## aluminum tetraoxycarbide (Al4CO4) (space group No. 82)
r²SCAN results
energy of formation: -2.45 eV/atom
measured: Al4CO4 (Cmc21): formation enthalpy = -2303 kJ/mol (powder, 298.15 K, vapour pressure measurements)

## Sn3S4 (space group P21)
r2SCAN+rVV10 results
calculated least direct gap: 1.69 eV

## Li17Al17As4Se8S20 (space group No. 111)
r²SCAN results
calculated band gap: 3.13 eV

## HgCd2O3 (space group No. 166), neutral missing Cd atom (v_Cd), Cd-rich chemical potentials
r²SCAN results
defect formation energy: 5.30 eV

## Bi2Te2S (space group No. 166)
HSE06+D3 results
calculated least direct gap: 0.44 eV
calculated band gap with spin-orbit coupling: 0.42 eV
density: 7.94 g/cm³
energy above competing phases: -6 meV/atom
measured: band gap = 0.22 eV (polycrystal, from the Seebeck coefficient against temperature), density = 7.237 g/cm³ (tetradymite, natural mineral)

## Pt2CuAl(111) surface (space group No. 123)
r²SCAN results
remark: on (111), C next to Pt, O to Al and Cu
barrier to splitting gaseous CO2 in r2SCAN: 0.54 eV
barrier to splitting adsorbed CO2 in r2SCAN: 0.83 eV
transition-state energy for splitting CO2 in r2SCAN: 0.54 eV

## ordered Ba0.2Sr0.8O (space group No. 12)
HSE06 results
calculated least direct gap: 4.43 eV

## Sr3AlHO4 (space group No. 140)
r²SCAN results
bulk modulus: 93 GPa

## Ca7Bi2S10 (space group P1)
G0W0 with spin-orbit coupling results
calculated band gap: 2.45 eV

## Rb2MgZn2Si2H10 (space group P-1)
r²SCAN results
energy of formation: -0.16 eV/atom

## La2Pt5B2 (space group P4/mmm)
r²SCAN results
bulk modulus: 125 GPa

## Y2NiZn (space group No. 38)
r²SCAN results
shear modulus: 15 GPa
Young's modulus: 43 GPa